Simulation summary

crystal  symmetry  system  method  remark  result  expt.
cubic BiO3Pb  Pm-3m, #221  -  SevenNet-l3i5 (machine-learned potential)  -  Hill shear modulus 42.72 GPa; Young's modulus (Voigt–Reuss–Hill average) 113.5 GPa; elastic stiffness coefficient c11 218.4 GPa; elastic stiffness coefficient c12 56.55 GPa; elastic stiffness coefficient c44 27.04 GPa; Poisson's ratio (Voigt–Reuss–Hill average) 0.329  -
tetragonal Al2As3In  I-4m2, #119  -  DFT-PBEsol  -  mean atomic volume 24.6 Å³/atom  -
tetragonal O2SnZn  P4mm, #99  at 3 GPa  r²SCAN+rVV10  -  electron effective mass m* 0.43 mₑ  -
tetragonal ordered Ga0.8Al0.2P  I-4m2, #119  -  GFN1-xTB (tight binding)  -  lowest zone-center optical phonon frequency (negative if imaginary) 69.69 1/cm  -
Al2SiO5  C2/c  -  PBE+D3  -  energy difference ΔE with respect to the P-1 phase 65.49 meV atom⁻¹  -
D019 AlTi3  -  +1% uniaxial strain along [0001]  DFT (LDA)  -  strain energy 1.042 meV atom⁻¹; uniaxial stress (tension positive) 2.249 GPa  -
trigonal AlGa2N3  P3m1, #156  -  HSEsol  -  computed band-gap energy 3.39 eV  AlGa2N3 (alloy, P63mc): band gap = 4.09 eV (film, photoluminescence peak)
monoclinic CrF2  P21/c, #14  +1.2% biaxial strain in the (100) plane  PBE+D3(BJ)  without LO-TO splitting  highest phonon wavenumber at q = 0 (without LO–TO splitting) 476 1/cm  -
Mn2Ti Laves phase  -  -  DFT-r2SCAN  doubtful: it includes the strain energy of another functional's geometry  formation energy per atom 0.02 eV/atom  formation enthalpy = -87 kJ/mol (give or take 0.023, at 298 K, by drop calorimetry)
trigonal As3B2Ga  P3m1, #156  -  DFT-r2SCAN  -  Debye characteristic temperature from elastic data 515.5 K  -
L10 CuNi  P4/mmm, #123  -1% uniaxial strain along [110]  optB88-vdW  -  mean atomic volume 11.2 Å³/atom  -
rhombohedral AlAsInP  R3m, #160  -1% biaxial strain in the (0001) plane  PET-OMAD-S+D3(BJ) (machine-learned potential)  -  mean atomic volume 23.1 Å³/atom  -
tetragonal Ba2O6TiZr  P4/mmm, #123  started as P4mm  DFT-PBE  doubtful: it includes the strain energy of another functional's geometry  formation energy per atom -3.15 eV/atom  -
orthorhombic MgMnSeTe  Pmm2, #25  -  PBE0  -  highest spin magnetic moment among all atomic sites 4.464 μ_B  -
PdTe2  P-3m1  -  PBE+D3(BJ)  -  lattice parameter a 4.045 Å; unit-cell parameter c 5.045 Å; ρ 8.400 g/cm3; average nearest-neighbour interatomic distance 2.710 Å  a = 4.037, c = 5.132 Å (CdI2 type, 300 K, powder XRD refinement), density = 8.29 g/cm³ (CdI2 type, polycrystal)
orthorhombic LiO3Ta  Pnma, #62  -  HSEsol  -  computed band-gap energy 3.95 eV  LiO3Ta (R3c): band gap = 4.7 eV
monoclinic AlN8Sc6Y  C2/m, #12  -  PET-OMat-S (machine-learned potential)  -  bulk modulus 189 GPa  -
PbAg2ZrTe4  Cmm2  -  SevenNet-l3i5 (machine-learned potential)  -  formation energy per atom -0.41 eV/atom  -
rhombohedral AgBr2Co  R3m, #160  -  DFT-PBE  -  total magnetic moment per atom 0.51 μB per atom  -
monoclinic CoMnNi6  C2/m, #12  -  MACE-MPA-0 (machine-learned potential)  -  bulk modulus 189 GPa  -
tetragonal O6RuSnSr2  P4/mbm, #127  -  TPSS  doubtful: it includes the strain energy of another functional's geometry  relative energy E_rel (reference: I4/m ordering) -31.80 meV atom⁻¹  -
SnGe7  R3m  -1.5% biaxial strain in the (0001) plane  DFT-PBEsol  -  mean atomic volume 23.7 Å³/atom  -
monoclinic Ag2BaS4Sn  C2/m, #12  -  DFT-r2SCAN  doubtful  electronic DOS in a window of about ±0.2 eV centered on the Fermi energy 0.168 states/eV per atom  -
orthorhombic B2In2N3Sb  Amm2, #38  -  PET-OMAD-S (machine-learned potential)  doubtful: it relaxed to a cell whose proportions differ from the given one's by over 8%  mean atomic volume 24.1 Å³/atom  -